Calculated properties

At the MACE-MPA-0 (machine-learned potential) level, hexagonal gadolinium oxide shows a volume of 14 Å³ per atom. As measured, Gd2O3 (Ia-3) has a volume of 15.80 Å³/atom (293 K, diffraction).
According to optB88-vdW, hexagonal boron nitride ((0001)-plane biaxial strain: -1%) has a volume of 9 Å³ per atom. As measured, unstrained BN (P63/mmc) has a volume of 9.04 Å³/atom (diffraction).
At the GGA-PBE level, Sn3HfO8 in Cmmm ((001)-plane biaxial strain: -1.5%) shows a volume of 12 Å³ per atom.
At the PET-OMat-S (machine-learned potential) level, In5P4Sb in R3m ((0001)-plane biaxial strain: -3%) shows a volume of 27 Å³ per atom.
According to GFN1-xTB (tight binding), nickel disilicide in I4/mcm ((001)-plane biaxial strain: +0.8%) has a volume of 15 Å³ per atom. In experiments on unstrained NiSi2 (Fm-3m), the volume is 13.17 Å³/atom (diffraction).
According to DFT-LDA, CuAu-I GaAlAs2 (-1% strain applied along the [100] axis) has a volume of 22 Å³ per atom.
According to r2SCAN+D3(BJ)-ATM, HfMgSi2O7 in C2 has a volume of 11 Å³ per atom.
At the PBE+U level, Cu3MnFe2O6 in P-1 shows a volume of 11 Å³ per atom.
According to PW91, ZrSiO4 in Cmmm (at 6 GPa) has a volume of 10 Å³ per atom. Experiment gives ZrSiO4 (I41/amd) at ambient pressure a volume of 10.99 Å³/atom (diffraction).
At the MACE-MPA-0 (machine-learned potential) level, trigonal tellurium (remark: doubtful: it relaxed to a cell whose proportions differ from the given one's by over 8%) shows a volume of 33 Å³ per atom. In experiments on it, the volume is 33.94 Å³/atom (diffraction).
At the PET-MAD-S 1.6+D3(BJ) (machine-learned potential) level, copper(I) chloride in Pm-3m shows a volume of 16 Å³ per atom. In experiments on CuCl (P63mc), the volume is 21.25 Å³/atom (diffraction).
At the SevenNet-l3i5 (machine-learned potential) level, GaInNAs in R3m (+2% strain applied along the [0001] axis) shows a volume of 20 Å³ per atom.
According to PET-MAD-S 1.6 (machine-learned potential), Ti4TaC5 in I4/mmm ((100)-plane biaxial strain: -0.8%) has a volume of 10 Å³ per atom.
According to PET-OMat-S+D3(BJ) (machine-learned potential), InNaS2 in R-3m ((0001)-plane biaxial strain: +1.2%) has a volume of 21 Å³ per atom. In experiments on unstrained InNaS2 (R-3m), the volume is 20.76 Å³/atom (diffraction).
According to GGA-PBE, SiGeO4 in P21/c has a volume of 9 Å³ per atom.
According to SevenNet-0 (machine-learned potential), MgAlCH in P4/mmm (+0.75% strain applied along the [110] axis) (remark: doubtful: it relaxed to a cell whose proportions differ from the given one's by over 8%) has a volume of 10 Å³ per atom.
According to DFT-LDA, CuAu-ordered GaAlN2 in P-4m2 ((001)-plane biaxial strain: -1%) has a volume of 11 Å³ per atom.
At the PET-OMat-S (machine-learned potential) level, NbMoN2 in P-6m2 (+0.8% strain applied along the [0001] axis) shows a volume of 10 Å³ per atom.
At the PET-MAD-S 1.6 (machine-learned potential) level, Ni3In2S2 in R-3m (+1.5% uniaxial strain along [0001]) shows a volume of 16 Å³ per atom.
According to optB88-vdW, Mo3WSe8 in Pmm2 ((010)-plane biaxial strain: +0.75%) has a volume of 22 Å³ per atom.
At the PET-OMat-S+D3(BJ) (machine-learned potential) level, wurtzite ZnSe in P63mc (+0.75% biaxial strain in the (0001) plane) shows a volume of 23 Å³ per atom. Experimentally, unstrained ZnSe (P63mc) has a volume of 22.39 Å³/atom (diffraction).
According to r²SCAN, Al2GaBN4 in Pmm2 has a volume of 10 Å³ per atom.
At the MEAM (force field) level, alpha-calcium shows a volume of 43 Å³ per atom. As measured, it has a volume of 43.34 Å³/atom (diffraction).
According to MACE-MPA-0 (machine-learned potential), Ga3In3Sb2As4 in Pm has a volume of 29 Å³ per atom.